Lu2Si2O7 (C2/m); r2SCAN; volume: 12.6 Å³ per atom [lab value: volume = 12.51 Å³/atom (293 K, diffraction)]
stannite CZSiS (I-42m); HSE06; volume: 18.3 Å³ per atom [lab value: Cu2ZnSiS4 (Pmn21): volume = 18.26 Å³/atom (296 K, diffraction)]
MnVTiC (I4mm); r2SCAN; volume: 11.8 Å³ per atom
BaAu2NbS4 (Cm); r2SCAN; volume: 25.4 Å³ per atom
Mn2O5S (I4_1/amd); r2SCAN+U; volume: 12.3 Å³ per atom
Ti6Ge (Cmcm); r2SCAN; volume: 16.5 Å³ per atom
CaMn2O4-type trimanganese tetroxide; r2SCAN+U; volume: 10.2 Å³ per atom [lab value: Mn3O4 (I41/amd): volume = 11.21 Å³/atom (diffraction)]
Bi3RhZrIr3O14 (R-3m); r2SCAN; volume: 12.1 Å³ per atom
TiCrO4 (Cmmm); r2SCAN; volume: 10.0 Å³ per atom
Ni2NbAs3 (P6_3/mmc); r2SCAN+rVV10; volume: 15.1 Å³ per atom
YCoTiI7 (P-1); r2SCAN+U+rVV10; volume: 36.4 Å³ per atom
Hg3As4O12Br2 (P-1); r2SCAN+rVV10; volume: 13.7 Å³ per atom